First-principles data

When In₄SbAs₃ in P4̄3m, no. 215 is calculated with PW91, the volume is 31 A^3/atom. We ran BLYP on CoPdB in Ima2 and found that its volume is 11 A^3/atom. As measured, TiO2 (P42/mnm) has a volume of 10.41 Å³/atom (diffraction). We ran PET-OMat-S (machine-learned potential) on TiO₂ (titanium dioxide) in P3₂21, no. 154 and found that its volume is 20 A^3/atom. We ran PBE on InGa3Sb4 in Pm and found that its volume is 32 A^3/atom.